DFT results

At the PET-OMat-S (machine-learned potential) level, rhombohedral ZnSnO2 (R-3m) (at p = 12 GPa) shows an atomic volume of 12.1 Å3/atom.

In the lab, GeO2 (P3221) shows a volume of 13.53 Å³/atom (diffraction). According to rigid-ion Morse (force field), α-quartz GeO2 (P3221) has an atomic volume of 16.6 Å3/atom.

At the MACE-MPA-0+D3(BJ) (machine-learned potential) level, In4Se3S (P3m1) (+0.5% uniaxial strain along [1-100]) shows an atomic volume of 29.5 Å3/atom.

According to PET-OMAD-S+D3(BJ) (machine-learned potential), trigonal GaIn3Se4 (P3m1) (ε_biax = +1% in the (0001) plane) has an atomic volume of 26.7 Å3/atom.

According to PET-MAD-S 1.6 (machine-learned potential), cubic Ti2SrBaO6 (Fm-3m) (ε_biax = +1% in the (111) plane) has an atomic volume of 12.5 Å3/atom.

At the PBE level, cubic Al4ZnMgO8 (F-43m) shows an atomic volume of 9.7 Å3/atom.

According to MACE-MPA-0 (machine-learned potential), W4Ag (Fmmm) (-1.2% biaxial strain in the (001) plane) has an atomic volume of 16.1 Å3/atom.

As measured, unstrained FeTe (P63/mmc) has a volume of 17.67 Å³/atom (diffraction). According to rev-vdW-DF2, orthorhombic FeTe (Cmme) (ε_biax = -1.2% in the (001) plane) has an atomic volume of 21.5 Å3/atom.

At the PBEsol level, trigonal AlGaNAs (P3m1) shows an atomic volume of 16.5 Å3/atom.

According to PET-OMat-S (machine-learned potential), trigonal CoPdFe2 (P3m1) has an atomic volume of 12.6 Å3/atom.

In experiments on Au (Fm-3m), the volume is 16.88 Å³/atom (293 K, diffraction). According to PBE, face-centered cubic Au has an atomic volume of 18.2 Å3/atom.

At the PBEsol level, monoclinic SnGe4SiN8 (Pm) (uniaxial strain ε = -0.8% along [100]) shows an atomic volume of 12.6 Å3/atom.

According to PBEsol, tetragonal NbVO4 (P-421m) has an atomic volume of 10.8 Å3/atom.

At the SevenNet-0+D3(BJ) (machine-learned potential) level, monoclinic Bi3SbTe6 (Pm) shows an atomic volume of 33.0 Å3/atom.

According to PET-OMat-S (machine-learned potential), orthorhombic ReCd2C2 (Imm2) has an atomic volume of 19.0 Å3/atom.

Measurements on InCuO2 (R-3m) find a volume of 13.60 Å³/atom (diffraction). At the PET-OMat-S (machine-learned potential) level, 3R-InCuO2 shows an atomic volume of 14.2 Å3/atom.

According to PBEsol, tetragonal FeMnMg2O6 (P4/mmm) has an atomic volume of 9.9 Å3/atom.

At the PBEsol level, rhombohedral Sc3InO6 (R3) shows an atomic volume of 11.9 Å3/atom.

At the vdW-DF-C09 level, tetragonal CuAgNi (I4mm) (at p = 3 GPa) shows an atomic volume of 12.6 Å3/atom.

At the PBE level, tetragonal ReNaS4 (I41/amd) shows an atomic volume of 29.2 Å3/atom.

According to PBEsol, orthorhombic NiCoGeSi (Pmc21) (uniaxial strain ε = -2% along [001]) has an atomic volume of 12.3 Å3/atom.

At the LDA level, monoclinic RePdS4 (P2/m) shows an atomic volume of 16.4 Å3/atom.

At the PET-MAD-S 1.6+D3(BJ) (machine-learned potential) level, monoclinic Mo4Se5S3 (Cm) (uniaxial strain ε = +1% along [010]) shows an atomic volume of 19.8 Å3/atom.

According to rev-vdW-DF2, PbCdSe2 (P-6m2) has an atomic volume of 34.9 Å3/atom.